{"formula": "orthorhombic ordered Hf0.75Zr0.25Se2", "sg": "Immm", "xc": "MACE-MPA-0 (machine-learned potential)", "volume per atom [Å3/atom]": 26.6}
{"formula": "orthorhombic TiWO5", "sg": "Pmc21", "xc": "DFT (PBEsol)", "a-axis lattice constant [Å]": 3.449, "cell parameter along the b axis [Å]": 5.450, "length of lattice vector c [Å]": 11.92, "ρ [g/cm3]": 4.620, "avg. NN distance r_NN [Å]": 1.810}
{"formula": "β-silver telluride", "measured": "volume = 22.56 Å³/atom (297 K, diffraction)", "xc": "r2SCAN meta-GGA", "volume per atom [Å3/atom]": 23.1}
{"formula": "half-Heusler TaFeSb", "sg": "F-43m", "xc": "PBE+U", "directionally averaged hole effective mass (harmonic mean) [m_0]": 0.938, "VRH shear modulus G [GPa]": 88.14, "isotropic Young's modulus in the Voigt–Reuss–Hill (VRH) scheme [GPa]": 226.8, "elastic stiffness coefficient c11 [GPa]": 334.9, "elastic stiffness coefficient c12 [GPa]": 97.91}
{"formula": "trigonal Sc2YN3", "sg": "P-3m1", "xc": "MACE-MPA-0 (machine-learned potential)", "ΔH_f [eV atom⁻¹]": -1.84}
{"formula": "Cu6NiO4", "sg": "P21212", "xc": "r2SCAN meta-GGA", "max. atomic spin moment m_s [Bohr magnetons]": 1.580}
{"formula": "rock-salt CsF", "sg": "Fm-3m", "xc": "DFT (PBEsol)", "directionally averaged hole effective mass (harmonic mean) [m_0]": 1.802}
{"formula": "hexagonal BaSnGe3O9", "sg": "P-6c2", "case": "at 16 GPa", "xc": "WC", "electron effective mass m* [m_0]": 0.44}
{"formula": "AgInCl4", "sg": "C2/m", "xc": "HSE06 hybrid DFT", "theoretical smallest direct gap [eV]": 2.763}
{"formula": "hexagonal CoP6Te2", "sg": "P-62m", "xc": "DFT (PBE)", "theoretical band gap [eV]": 0.00}
{"formula": "trigonal Ga4Al2NAs5", "sg": "P3m1", "xc": "GFN1-xTB (tight binding)", "lowest optical-branch frequency at the BZ center (negative for an imaginary mode) [cm-1]": 28.47}
{"formula": "monoclinic Pt2PdNiSi4", "sg": "Pm", "xc": "DFT-LDA", "remark": "doubtful: it includes the strain energy of another functional's geometry", "ΔH_f [eV atom⁻¹]": -0.66}
{"formula": "cubic SrMgTi2O6", "sg": "Fm-3m", "xc": "DFT (PBEsol)", "electron effective mass m* [m_0]": 0.55}
{"formula": "cubic lanthanum aluminate", "case": "+2.4% (001) biaxial strain", "measured": "unstrained LaAlO3 (R-3c): band gap = 5.6 eV (single crystal, optical measurement)", "xc": "DFT (PBEsol)", "theoretical band gap [eV]": 2.99}
{"formula": "NiAs-type PtBi", "sg": "P63/mmc", "xc": "DFT (PBEsol)", "average DOS within approximately ±0.2 eV of the Fermi level [states/eV per atom]": 0.459, "average electron speed at the Fermi level [10⁵ m/s]": 9.244}
{"formula": "orthorhombic TaCrN2", "sg": "Pmm2", "xc": "DFT (PBE)", "volume per atom [Å3/atom]": 9.6}
{"formula": "orthorhombic TiMo", "sg": "Cmmm", "case": "[100], [010] shear strain component = +1.12%", "xc": "DFT (PBEsol)", "theoretical band gap [eV]": 0.00}
{"formula": "Ga5P3As2", "sg": "R3m", "case": "-3% uniaxial strain along [1-100]", "xc": "GFN1-xTB (tight binding)", "strain energy E_s [meV/atom]": 6.170, "axial stress under uniaxial loading (tensile positive) [GPa]": -2.855}
{"formula": "monoclinic ordered W0.5Mo0.5O3", "sg": "P21/m", "case": "-0.5% (001) biaxial strain", "xc": "DFT (PBEsol)", "a-axis lattice constant [Å]": 3.944, "cell parameter along the b axis [Å]": 5.276, "length of lattice vector c [Å]": 10.65, "ρ [g/cm3]": 5.630, "avg. NN distance r_NN [Å]": 1.818, "min. O–1NN distance [Å]": 1.719}
{"formula": "cubic Fe2CoGa", "sg": "Fm-3m", "xc": "DFT-LDA", "average DOS within approximately ±0.2 eV of the Fermi level [states/eV per atom]": 1.201, "average electron speed at the Fermi level [10⁵ m/s]": 2.372, "spin polarisation near the Fermi level [%]": -59.38, "max. atomic spin moment m_s [Bohr magnetons]": 1.948}
{"formula": "orthorhombic MnFe2Ni9", "sg": "Cmmm", "case": "+3% (100) biaxial strain", "xc": "DFT (PBEsol)", "average DOS within approximately ±0.4 eV of the Fermi level [states/eV per atom]": 0.856, "spin polarisation near the Fermi level [%]": -38.25, "max. atomic spin moment m_s [Bohr magnetons]": 3.317, "strain energy E_s [meV/atom]": 24.18, "⟨σ_∥⟩ (tension positive) [GPa]": 11.64}
{"formula": "tetragonal PbGeSi14", "sg": "P-42m", "case": "+1% (100) biaxial strain", "xc": "DFT (PBEsol)", "length of lattice vector c [Å]": 11.17, "ρ [g/cm3]": 3.270, "avg. NN distance r_NN [Å]": 2.387, "min. Ge–1NN distance [Å]": 2.393, "d_max from Ge to its first coordination shell [Å]": 2.393, "out-of-plane strain ε_⊥ for the (100) orientation [%]": -0.862}
{"formula": "cubic lithium tungstate", "sg": "Fd-3m", "case": "+1.2% (001) biaxial strain", "xc": "DFT (PBEsol)", "ρ [g/cm3]": 5.720, "avg. NN distance r_NN [Å]": 1.882, "min. O–1NN distance [Å]": 1.796, "d_max from O to its first coordination shell [Å]": 1.796, "out-of-plane strain ε_⊥ for the (001) orientation [%]": -1.188}
{"formula": "orthorhombic AuAg2In2", "sg": "Aea2", "case": "at 2 GPa", "xc": "PET-OMAD-S (machine-learned potential)", "volume per atom [Å3/atom]": 20.1}
{"formula": "cubic Co3TlN", "sg": "Pm-3m", "xc": "DFT (PBE)", "volume per atom [Å3/atom]": 11.7}
{"formula": "tetragonal PbSrNb2O6", "sg": "P4/mmm", "xc": "LAK", "average DOS within approximately ±0.2 eV of the Fermi level [states/eV per atom]": 0.313}
{"formula": "tetragonal Cs2InBiCl6", "sg": "P4/mmm", "case": "[110], [001] shear strain component = +1.5%", "xc": "PET-OMAD-S (machine-learned potential)", "strain energy E_s [meV/atom]": -0.216, "tangential stress [GPa]": -0.053}
{"formula": "VMoO5", "sg": "P4/n", "case": "+1.2% shear strain between [001] and [110]", "xc": "PET-OMat-S (machine-learned potential)", "strain energy E_s [meV/atom]": 0.080, "tangential stress [GPa]": 0.153}
{"formula": "pyrite-type platinum dibismuthide", "sg": "Pa-3", "xc": "r2SCAN meta-GGA", "ΔH_f [eV atom⁻¹]": -0.27}
{"formula": "CdMnTe2", "sg": "Cmmm", "case": "-2% biaxial strain in the (100) plane", "xc": "DFT (PBE)", "max. atomic spin moment m_s [Bohr magnetons]": 4.048, "strain energy E_s [meV/atom]": 6.281, "⟨σ_∥⟩ (tension positive) [GPa]": -1.741}
{"formula": "Ge2CO2", "sg": "I-4m2", "xc": "r²SCAN+rVV10", "ΔH_f [eV atom⁻¹]": -0.80}
{"formula": "PbSnTe2", "sg": "R-3m", "xc": "DFT (PBEsol)", "volume per atom [Å3/atom]": 32.3}